First-principles data

DFT-LDA predicts that KMgSb [P4/nmm] (-1.5% biaxial strain in the (110) plane) (remark: doubtful) has a static relative permittivity of 12.

r2SCAN meta-GGA predicts that CdSbS2Br [C2/m] (-1.5% uniaxial strain along [100]) has a static relative permittivity of 36.

PBE+D3(BJ) gives cadmium dichloride (CdCl₂) [R3̄m] a static relative permittivity of 7.

r2SCAN meta-GGA predicts that Sc₃InGa₂N₆ [P3m1] ((0001)-plane biaxial strain: -1.2%) has a static relative permittivity of 40.

DFT (PBEsol) gives K2NaAlF6 [Fm-3m] (-1.5% biaxial strain in the (111) plane) a static relative permittivity of 7.

DFT (PBEsol) predicts that lead zirconate titanate 50/50 (Pb₂ZrTiO₆) [R3m] has a static relative permittivity of 140. In the lab, PbZr0.5Ti0.5O3 (alloy, P4mm) shows a static permittivity of 641 (298 K, capacitance bridge).

DFT (PBEsol) gives vacancy-ordered double perovskite cesium hexachloroplatinate(IV) [Fm3̄m] a static relative permittivity of 6.

DFT (PBE) gives hafnium(IV) silicate (HfSiO₄) [Cmmm] ((100)-plane biaxial strain: +1.2%) a static relative permittivity of 36. Measurements on unstrained HfSiO4 (amorphous) find a static permittivity of 15.

PBE+D3(BJ) predicts that WSSe [Pm] (under biaxial strain of -3.6% in the (001) plane, other dimensions fixed) (remark: doubtful) has a static relative permittivity of 13.

DFT (PBEsol) predicts that lanthanum yttriate (LaYO₃) [P3m1] has a static relative permittivity of 22. Measurements on LaYO3 (Pnma) find a static permittivity of 29 (film, La2O3 and Y2O3 combined 1:1).

DFT (PBEsol) gives Sr2ZrTiO6 [P4mm] (on the lattice of Ba2ZrTiO6) a static relative permittivity of 83.

DFT (PBE) gives ordered Mg₀.₇₅Zn₀.₂₅O [Pmmm] a static relative permittivity of 14.